DFT results

We ran r²SCAN on tetragonal Nb5Zr2Rb2O10 (space group I4/mmm, tetragonal) and found that its volume is 15.0 Å³/atom.
We ran HSEsol on tetragonal AlGaAg2Se4 (space group I-4, tetragonal) and found that its volume is 24.1 Å³/atom.
We ran HSE06 on cubic TiCu3LiS4 (space group P-43m, cubic) and found that its volume is 18.7 Å³/atom.
We ran r²SCAN on MgHf2O5 (space group Cmcm) and found that its volume is 13.2 Å³/atom.
We ran HSE06 on rhombohedral Ta4Ca3O13 (space group R3m, rhombohedral) and found that its volume is 14.2 Å³/atom.
We ran r²SCAN on rhombohedral GaAcO3 (space group R-3c, rhombohedral) and found that its volume is 12.3 Å³/atom.
When trigonal Ga2Ni3Mg (space group P-3m1, trigonal) is calculated with r²SCAN, the volume is 12.4 Å³/atom.
When Sc2TeS2 (space group Fdd2) is calculated with r²SCAN, the volume is 24.1 Å³/atom.
We ran HSE06 on rhombohedral actinium sesquioxide (space group R-3c, rhombohedral) and found that its volume is 19.5 Å³/atom. When Ac2O3 (P-3m1) is measured, the volume is 18.16 Å³/atom (diffraction).
We ran HSE06+D3 on rhombohedral Al2CdSe2S2 (space group R-3m, rhombohedral) and found that its volume is 22.4 Å³/atom.
We ran r2SCAN+rVV10 on orthorhombic MnLa2N3 (space group Immm, orthorhombic) and found that its volume is 15.1 Å³/atom.
When tetragonal SrB2C2 (space group I4/mcm, tetragonal) is calculated with r²SCAN, the volume is 11.9 Å³/atom.
We ran r2SCAN+rVV10 on HgZnCl4 (space group I222) and found that its volume is 26.4 Å³/atom.
When WAs2Se2 (space group P3m1) is calculated with r2SCAN+rVV10, the volume is 22.8 Å³/atom.
We ran r2SCAN+rVV10 on cubic Bi6Sr4O19 (space group I23, cubic) and found that its volume is 15.4 Å³/atom.
We ran r²SCAN on tetragonal Nb3Hf2C2 (space group I4/mmm, tetragonal) and found that its volume is 15.3 Å³/atom.